Within HISS, PdAg in P2<sub>1</sub>/m, no. 11 is found to have a DOS near E<sub>F</sub> (about ±0.2 eV) of 0.177 states/eV per atom and an average band velocity magnitude at E<sub>F</sub> of 10.49 10⁵ m/s. Within r2SCAN+SOC, Ba<sub>3</sub>Zn<sub>2</sub>Pb<sub>2</sub>Ge<sub>2</sub> in Cm, no. 8 (using the Ba<sub>3</sub>Zn<sub>2</sub>Sn<sub>2</sub>Pb<sub>2</sub> cell parameters) is found to have a DOS near E<sub>F</sub> (about ±0.2 eV) of 0.185 states/eV per atom. Co<sub>7</sub>Ni in I4/mmm, no. 139 (using the Co<sub>7</sub>Ir cell parameters) was studied in DFT (PBEsol) (remark: doubtful: it relaxed to a cell whose proportions differ from the given one's by over 8%), where its DOS near E<sub>F</sub> (about ±0.2 eV) equals 1.457 states/eV per atom, its spin polarization ratio near the Fermi energy equals -79.19 % and its largest single-site spin moment (m<sub>max</sub>) equals 1.806 μ_B. Within hybrid DFT (HSE06), CsCl-type iron monoaluminide (applied [001]–[110] shear of +4.5%) (remark: doubtful: the cells may be in different spin or electronic states, so their differences needn't come from the stated change) is found to have a DOS near E<sub>F</sub> (about ±0.2 eV) of 0.168 states/eV per atom, a spin polarization ratio near the Fermi energy of -15.99 % and a largest single-site spin moment (m<sub>max</sub>) of 1.047 μ_B. Measurements on unstrained FeAl (Pm-3m) find an ordered moment of 0 μB (for Fe). GeTi<sub>2</sub>C<sub>2</sub>Sn in I-4m2, no. 119 (using the GeSi<sub>2</sub>C<sub>2</sub>Sn cell parameters) was studied in DFT-LDA, where its DOS near E<sub>F</sub> (about ±0.2 eV) equals 0.357 states/eV per atom. Within DFT (r2SCAN), MnFePtNi in P4mm (remark: not the ground state) is found to have a DOS near E<sub>F</sub> (about ±0.2 eV) of 0.823 states/eV per atom, an average band velocity magnitude at E<sub>F</sub> of 2.977 10⁵ m/s, a spin polarization ratio near the Fermi energy of -64.24 % and a largest single-site spin moment (m<sub>max</sub>) of 3.984 μ_B. Within DFT (PBEsol), YFe<sub>2</sub>Al<sub>2</sub> in I4/mmm, no. 139 is found to have a DOS near E<sub>F</sub> (about ±0.2 eV) of 1.050 states/eV per atom, a spin polarization ratio near the Fermi energy of -36.54 %, a VRH shear modulus G of 44.59 GPa, a Hill Young's modulus E<sub>H</sub> of 118.0 GPa, an elastic constant C<sub>11</sub> of 168.5 GPa and an elastic constant C<sub>12</sub> of 75.56 GPa. Within DFT-LDA, Zr3NbFe2 in P4/mmm (on the lattice of Ti3NbFe2) is found to have a DOS near E<sub>F</sub> (about ±0.2 eV) of 0.729 states/eV per atom. Within DFT-LDA, Cu<sub>2</sub>InBi in Pmm2, no. 25 is found to have a DOS near E<sub>F</sub> (about ±0.2 eV) of 0.358 states/eV per atom and an average band velocity magnitude at E<sub>F</sub> of 9.480 10⁵ m/s. Pt<sub>2</sub>Cu<sub>3</sub>Al<sub>5</sub> in P4/mmm, no. 123 (+1.2% [110] uniaxial strain) was studied in hybrid DFT (HSE06), where its DOS near E<sub>F</sub> (about ±0.2 eV) equals 0.208 states/eV per atom. Within LDA (VWN), CaMn2Sb2 in P-3m1 (+3% biaxial strain in the (0001) plane) (remark: not the ground state) is found to have a DOS near E<sub>F</sub> (about ±0.2 eV) of 1.205 states/eV per atom, a spin polarization ratio near the Fermi energy of -46.62 % and a largest single-site spin moment (m<sub>max</sub>) of 2.884 μ_B. Experimentally, unstrained CaMn2Sb2 (P-3m1) has an ordered moment of 3.46 μB (for Mn, neutron diffraction). GaIn<sub>3</sub>N<sub>2</sub>Sb<sub>2</sub> in Pm, no. 6 (+1.2% [001] uniaxial strain) was studied in DFT (r2SCAN) (remark: doubtful: the average over energy may be far from the value at the Fermi level itself, and can even change the other way), where its DOS near E<sub>F</sub> (about ±0.2 eV) equals 0.298 states/eV per atom. Ni<sub>2</sub>PdSn<sub>2</sub> in P3m1, no. 156 (+1% biaxial strain parallel to (0001)) was studied in hybrid DFT (HSE06), where its DOS near E<sub>F</sub> (about ±0.2 eV) equals 0.324 states/eV per atom. TlBi in I4/m, no. 87 was studied in DFT (PBEsol), where its DOS near E<sub>F</sub> (about ±0.2 eV) equals 0.546 states/eV per atom. Sc<sub>4</sub>AgNi<sub>2</sub>Cd in R-3m, no. 166 (using the Sc<sub>4</sub>AgNi<sub>2</sub>Zn cell parameters) was studied in hybrid DFT (HSE06), where its DOS near E<sub>F</sub> (about ±0.2 eV) equals 0.547 states/eV per atom. AgAl<sub>2</sub>S<sub>4</sub> in P-42m, no. 111 (+1.5% biaxial strain parallel to (001)) was studied in N12, where its DOS near E<sub>F</sub> (about ±0.2 eV) equals 0.687 states/eV per atom, its E<sub>strain</sub> equals 2.328 meV/atom and its half-trace of the in-plane stress tensor (compression negative) equals 1.208 GPa. CrRh2Te4 in C2/m (-3% biaxial strain in the (100) plane, other dimensions held) was studied in BEEF-vdW, where its DOS near E<sub>F</sub> (about ±0.2 eV) equals 0.654 states/eV per atom, its spin polarization ratio near the Fermi energy equals 2.38 % and its largest single-site spin moment (m<sub>max</sub>) equals 2.348 μ_B. La4Ag2CdGa in R-3m (on the lattice of La4Ag2InGa) was studied in BEEF-vdW, where its DOS near E<sub>F</sub> (about ±0.2 eV) equals 1.284 states/eV per atom. titanium (Ti) in R-3m, no. 166 (-1.6% [1-100] uniaxial strain) was studied in TM, where its DOS near E<sub>F</sub> (about ±0.2 eV) equals 1.190 states/eV per atom and its average band velocity magnitude at E<sub>F</sub> equals 2.739 10⁵ m/s. Rh5InAl4 in P4/mmm was studied in DFT-LDA, where its DOS near E<sub>F</sub> (about ±0.2 eV) equals 0.268 states/eV per atom. Mo<sub>2</sub>As<sub>2</sub>P in Cm, no. 8 was studied in DFT (PBEsol), where its DOS near E<sub>F</sub> (about ±0.2 eV) equals 0.282 states/eV per atom. MgAgPt3Si in R3m was studied in r2SCAN+D3(BJ), where its DOS near E<sub>F</sub> (about ±0.2 eV) equals 0.279 states/eV per atom. ZrCu2Sb in P63/mmc was studied in DFT (PBEsol), where its DOS near E<sub>F</sub> (about ±0.2 eV) equals 0.561 states/eV per atom. Zr4V5 in I4/mmm was studied in r2SCAN+D3(BJ), where its DOS near E<sub>F</sub> (about ±0.2 eV) equals 1.128 states/eV per atom, its spin polarization ratio near the Fermi energy equals -25.91 % and its largest single-site spin moment (m<sub>max</sub>) equals 2.042 μ_B. Within hybrid DFT (HSE06), Pd<sub>2</sub>CuSn in Fm-3m, no. 225 is found to have a DOS near E<sub>F</sub> (about ±0.2 eV) of 0.296 states/eV per atom and an average band velocity magnitude at E<sub>F</sub> of 11.88 10⁵ m/s. Within DFT (r2SCAN), Zr<sub>4</sub>N<sub>3</sub> in Cmmm, no. 65 (+2.4% biaxial strain parallel to (001), zero out-of-plane strain) is found to have a DOS near E<sub>F</sub> (about ±0.2 eV) of 0.413 states/eV per atom, an E<sub>strain</sub> of 23.47 meV/atom and a half-trace of the in-plane stress tensor (compression negative) of 10.92 GPa. CsHg in P-1, no. 2 was studied in r2SCAN+rVV10+SOC, where its DOS near E<sub>F</sub> (about ±0.2 eV) equals 0.728 states/eV per atom. Nb<sub>2</sub>Ta<sub>4</sub>Mo<sub>3</sub> in P-3m1, no. 164 (using the Nb<sub>2</sub>W<sub>4</sub>Mo<sub>3</sub> cell parameters) was studied in DFT (PBEsol), where its DOS near E<sub>F</sub> (about ±0.2 eV) equals 0.808 states/eV per atom. Within MS-PBEl, trigonal BaSi2 in P-3m1 (-3% uniaxial strain along [1-100]) is found to have a DOS near E<sub>F</sub> (about ±0.2 eV) of 0.248 states/eV per atom, an average band velocity magnitude at E<sub>F</sub> of 5.665 10⁵ m/s, an E<sub>strain</sub> of 7.027 meV/atom and a stress along the uniaxial loading direction (positive for tension) of -2.914 GPa. D019 MoIr<sub>3</sub> (+3% strain along the [1-100] axis, no transverse cell relaxation) was studied in WC, where its DOS near E<sub>F</sub> (about ±0.2 eV) equals 0.638 states/eV per atom. TiRuNi<sub>3</sub>In<sub>3</sub> in Amm2, no. 38 was studied in DFT (PBEsol), where its DOS near E<sub>F</sub> (about ±0.2 eV) equals 0.702 states/eV per atom. Within vdW-DF-C09, Ge<sub>3</sub>C<sub>2</sub> in I-4m2, no. 119 (under 2 GPa) is found to have a DOS near E<sub>F</sub> (about ±0.2 eV) of 0.297 states/eV per atom.